Computed values

crystal	space group	functional	result	experimental value
rubidium trimolybdate (Rb$_{2}$Mo$_{3}$O$_{10}$)	Pnma	HSE	calculated least direct gap 4.41 eV	-
ordered Cd$_{0.5}$Zn$_{0.5}$Se$_{0.5}$S$_{0.5}$	Pmm2	HSE	calculated least direct gap 1.98 eV; density 4.95 g/cm³; energy above competing phases 44 meV/atom	Cd0.5Zn0.5Se0.5S0.5 (wurtzite, P63mc): band gap 2.45 eV (film, 300 K, optical transmission)
HgSnS3	C2221	HSE	calculated least direct gap 2.03 eV; calculated band gap with spin-orbit coupling 2.02 eV	-
Rb$_{2}$Sn$_{2}$O$_{3}$	Pmmn	HSE	calculated least direct gap 1.91 eV	-
Hg3Al2S2Br4	P-1	HSE	calculated least direct gap 3.00 eV	-
Pb$_{2}$HgBr$_{2}$F$_{2}$	I4/mmm	HSE06+D3	calculated least direct gap 2.62 eV; density 7.97 g/cm³; energy above competing phases 68 meV/atom	-
rhombohedral potassium iodate	-	HSE	calculated least direct gap 3.95 eV; density 3.85 g/cm³; energy above competing phases 7 meV/atom	KIO3 (P1): optical gap 4.02 eV (single crystal, 298 K, optical absorption edge); KIO3 (triclinic, P1): density 3.89 g/cm³
cesium tetrafluoroarsenate(III) (CsAsF$_{4}$)	P2$_{1}$	r²SCAN	calculated least direct gap 4.92 eV	-
CaMgSn	P4/nmm	HSE	calculated least direct gap 0.27 eV	-
BiAlTeO$_{6}$	Pna2$_{1}$	HSE	calculated least direct gap 4.75 eV; calculated band gap with spin-orbit coupling 4.34 eV; density 7.28 g/cm³; energy above competing phases 57 meV/atom	-
KBeAs	P4/nmm	HSE	calculated least direct gap 1.65 eV; density 3.16 g/cm³; energy above competing phases 77 meV/atom	-
half-Heusler FeZrTe	-	r²SCAN	calculated least direct gap 1.92 eV	-
thallium hafnium chloride (Tl$_{2}$HfCl$_{6}$)	Fm-3m	HSE	calculated least direct gap 5.30 eV	-
germanium(IV) chloride (GeCl$_{4}$)	P-43m	HSE	calculated least direct gap 5.00 eV	-
Li5AgAs2	R-3m	HSE	calculated least direct gap 1.71 eV; density 3.56 g/cm³; energy above competing phases 36 meV/atom	-
SbSBr	Pmmn	HSE	calculated least direct gap 1.15 eV	SbSBr (SbSI type, Pnma): band gap 2.22 eV